Task: estimate the r2SCAN+rVV10 result for SnZnS2 (P-6m2).
Answer: volume 27 Å³/atom

Q: What does EAM (force field) give for Co2PtNi (Cmmm)?
A: The lowest optical phonon at the zone centre (negative if imaginary) is 98.75 cm⁻¹.

Task: estimate the r2SCAN result for CsKSn2Cl6 (P4/mmm) (remark: doubtful: it includes the strain energy of another functional's geometry).
Answer: formation energy -1.6 eV/atom

In the lab, unstrained Bi8Te9 (R-3m) shows a = 4.41, c = 103 Å.
Task: estimate the PBE+D3(BJ) result for Bi8Te9 (R-3m) ((0001) biaxial strain, ε = +1.5%).
Answer: lattice constant a 4.478 Å, lattice constant c 100.3 Å, density 8.067 g/cm³, mean distance to the nearest neighbour 3.115 Å, shortest distance from Bi to its first shell of neighbours 3.071 Å and longest distance from Bi to its first shell of neighbours 3.263 Å

Q: What does LDA give for SnSe (P63/mmc)?
A: The density of states within about 0.2 eV of the Fermi level is 0.214 states/eV per atom, the mean Fermi velocity is 7.434 10⁵ m/s and the energy relative to the Pnma structure is 64.71 meV/atom.

Task: estimate the rev-vdW-DF2 result for SnC (Imm2).
Answer: formation energy 1.0 eV/atom

Measurements on SiC (3C, F-43m) find a smallest direct gap of 6.0 eV (298 K).
Task: estimate the PBEsol result for 6H-SiC (P63mc) (started as P63mc).
Answer: theoretical smallest direct gap 3.015 eV

Task: estimate the PBEsol result for MgTiCo6C2 (P4/mmm) (+1% uniaxial strain along [100]).
Answer: volume 10 Å³/atom

Q: What does PBE+D3(BJ) give for Nb3MoS7Se (P3m1)?
A: The formation energy is -1.1 eV/atom.

Task: estimate the PBE result for MoGeSi (I4mm) (+1.5% uniaxial strain along [110]).
Answer: mean transverse strain -0.205 %

Q: What does SevenNet-0 (machine-learned potential) give for Ca2BiNbO6 (Pmm2)?
A: The formation energy is -2.3 eV/atom.

Q: What does r2SCAN give for CaIn2Sn (P4/mmm)?
A: The theoretical band gap is 0.0 eV.

Task: estimate the PBE result for Cr3SiO8 (Pmmm) (under uniaxial strain of +1.6% in the [001] direction).
Answer: lattice constant a 2.837 Å, lattice constant b 6.239 Å, lattice constant c 6.365 Å, density 4.600 g/cm³, mean distance to the nearest neighbour 1.868 Å and shortest distance from O to its first shell of neighbours 1.836 Å

Q: What does PBEsol give for Al3NO3 (R-3m) (remark: without LO-TO splitting)?
A: The highest zone-center phonon is 862 cm-1.

Task: estimate the PET-OMat-S (machine-learned potential) result for K2MnCoF6 (P4/mmm) (remark: not the ground state).
Answer: volume 15 Å³/atom

Task: estimate the GW (G0W0@PBE) result for Sc2GaAlO6 (R3).
Answer: theoretical smallest direct gap 6.724 eV